Simulation summary

AgKO (I4/mmm)
functional: GGA-PBE
atomic volume: 23.1 Å3/atom
expt.: volume = 22.40 Å³/atom (diffraction)

GaBa3GeH5 (R3m)
functional: DD-RSH-CAM with spin-orbit coupling
calculated E_g^dir − E_g (DD-RSH-CAM): 0.03 eV

NiCoO3 (R3), transition: Curie
functional: r2SCAN linear response
Weiss temperature from linear-response exchange parameters: 123 K
spin-wave bandwidth (linear response): 599 meV
spin wave stiffness coefficient calculated by the linear-response method: 322 meV Å²

FeOF (P2_1/c)
functional: r2SCAN+U
E_f: -2.11 eV/atom

Hf2MnIr (P4/mmm)
functional: r²SCAN
E_f: -0.59 eV/atom

NaTe3 (P-3c1)
functional: r²SCAN
E_f: -0.47 eV/atom
expt.: formation enthalpy = -210.6 kJ/mol

Bi2O3 (P-421c)
functional: GGA-PBE
ρ_calc: 8.25 g/cm3
energy relative to competing phases: 16 meV atom⁻¹
cohesive energy of the solid: 4.06 eV/atom
expt.: density = 9.14 g/cm³ (β, tetragonal); Bi2O3 (P21/c): cohesive energy = 3.61 eV per atom (heats of formation)

ordered K0.5Li0.5SbO3 (P-31m)
functional: an optimally tuned hybrid with spin-orbit coupling
calculated bandgap: 6.34 eV

MgTi3O5 (Cm)
functional: r²SCAN
atomic volume: 10.1 Å3/atom

NaC2N3 (Pnma)
functional: r2SCAN+rVV10
total magnetic moment per atom: 0.00 μ_B/atom

Au3BaKSb2 (R-3m)
functional: r2SCAN+rVV10
total magnetic moment per atom: 0.00 μ_B/atom

CuTi5As3 (P6_3/mcm)
functional: GGA-PBE
atomic volume: 15.2 Å3/atom

Au3Fe (P4/mmm)
functional: r²SCAN
atomic volume: 16.6 Å3/atom

Hg5Pt3Rb (P6/mmm)
functional: r²SCAN
E_f: -0.20 eV/atom

FeMgLaH5 (Imm2)
functional: r²SCAN
total magnetic moment per atom: 0.00 μ_B/atom

Sn2MnF6 (P2_1/c)
functional: GGA-PBEsol
ρ_calc: 4.16 g/cm3

Fe9Ti3Si4 (I4/mmm)
functional: r²SCAN
atomic volume: 11.1 Å3/atom

VO5S (P4/n)
functional: GGA-PBE
atomic volume: 14.1 Å3/atom
expt.: VO5S (Pnma): volume = 11.70 Å³/atom (292 K, diffraction)

PaO2H (Fm-3m)
functional: HSE
calculated bandgap: 1.67 eV

PbICl (Pnma)
functional: r²SCAN
atomic volume: 32.6 Å3/atom

SnNa2O3 (C2/c)
functional: G0W0 with the Bethe-Salpeter equation (from r2SCAN)
calculated E_g^opt (G0W0+BSE): 4.86 eV
lowest G₀W₀-BSE excitation energy at Q = 0: 4.92 eV
calculated exciton binding energy E_b accounted for in the optical band gap: 0.51 eV
expt.: band gap = 4.2 eV (powder, diffuse reflectance at room temperature)

FeLaSr5O8 (I4mm)
functional: r2SCAN+U
total magnetic moment per atom: 0.00 μ_B/atom

In2Pt8As (P4/mmm)
functional: r²SCAN
ρ_calc: 17.24 g/cm3
energy relative to competing phases: -2 meV atom⁻¹
cohesive energy of the solid: 5.24 eV/atom
electronic density of states at the Fermi level N(E_F): 0.49 per eV per atom

Ca2P2Se6 (P21/c)
functional: HSE
calculated lowest direct bandgap: 3.19 eV